First-principles data

Calculations on ZrTiS2Se2 (space group P3m1) with r2SCAN+rVV10 yield a cell volume per atom of 22.5 A^3/atom.
Calculations on Ga2TeSe (space group P-6m2) with PBE+D3(BJ) yield a cell volume per atom of 27.3 A^3/atom.
Calculations on hexagonal La2O2S (space group P-3m1) with DFT-PBEsol yield a cell volume per atom of 19.2 A^3/atom. In experiments on it, the volume is 19.70 Å³/atom (diffraction).
With MACE-MPA-0 (machine-learned potential), we obtain for rhombohedral Ag4AsF (space group R-3m) (under 10 GPa) a cell volume per atom of 16.0 A^3/atom.
Calculations on tetragonal gallium monosulfide (space group I4/mcm) (under 2 GPa) with DFT (LDA) yield a cell volume per atom of 18.6 A^3/atom. In the lab, GaS (P63/mmc) at ambient pressure shows a volume of 21.57 Å³/atom (diffraction).
Calculations on InCoO3 (space group Pm-3m) with SevenNet-l3i5 (machine-learned potential) yield a cell volume per atom of 10.2 A^3/atom.
Calculations on ScGa2N3 (space group P3m1) with PET-OMat-S (machine-learned potential) yield a cell volume per atom of 12.7 A^3/atom.
Calculations on rhombohedral La2FeAlO6 (space group R-3) (ε_biax = -0.5% in the (0001) plane) with DFT-PBEsol yield a cell volume per atom of 10.7 A^3/atom.